First-principles data

compound & space group & case & theory & remark & volume per atom [Å3/atom] & experiment \\
\hline
ZrTi3Si4 & Pm & +3% biaxial strain in the (100) plane & PET-OMAD-S (machine-learned potential) & - & 15.9 & - \\
Bi2Se3 & Immm & - & PBE+D3(BJ) & - & 27.1 & Bi2Se3 (R-3m): volume = 28.38 Å³/atom (diffraction) \\
monoclinic Rb$_{4}$NCl & No. 12 & (001) in-plane biaxial strain of -3.6% & PET-OMat-S (machine-learned potential) & doubtful: it relaxed to a cell whose proportions differ from the given one's by over 8% & 49.9 & - \\
Rb3CrCl6 & I4/mmm & - & LDA+U & - & 30.7 & - \\
cubic LiBaLaTeO$_{6}$ & No. 216 & - & r2SCAN+D4 & - & 12.7 & - \\
trigonal Ge$_{3}$C & No. 156 & -1.6% strain applied along the [11$\bar{2}$0] axis & GFN1-xTB (tight binding) & - & 18.3 & - \\
trigonal Sc$_{2}$Ge$_{2}$Te$_{5}$ & No. 164 & - & LDA & - & 27.1 & - \\
trigonal WMoN$_{2}$ & No. 156 & (0001) in-plane biaxial strain of +3% & PET-OMat-S (machine-learned potential) & - & 10.6 & - \\
tetragonal CsAuCl3 perovskite & I4/mmm & - & PBE & - & 33.1 & volume = 30.49 Å³/atom (diffraction) \\
Cd8SSe3Te4 & C2/m & - & optB88-vdW & - & 26.4 & - \\
orthorhombic Hf$_{2}$CSi & No. 59 & - & r2SCAN & - & 15.7 & - \\
triclinic HfZr$_{3}$Se$_{8}$ & No. 1 & - & MACE-MPA-0 (machine-learned potential) & - & 23.4 & - \\
BaSrF4 & P4/mmm & - & PBE & - & 18.6 & - \\
monoclinic SnGeO$_{4}$ & No. 14 & - & PBEsol & - & 9.9 & - \\
tetragonal ZrTiCu$_{2}$ & No. 99 & (001) in-plane biaxial strain of -0.5% & MACE-MPA-0 (machine-learned potential) & - & 16.1 & - \\
monoclinic Ta$_{5}$NbN$_{6}$ & No. 8 & +3% strain applied along the [100] axis & PET-MAD-S 1.6 (machine-learned potential) & - & 11.6 & - \\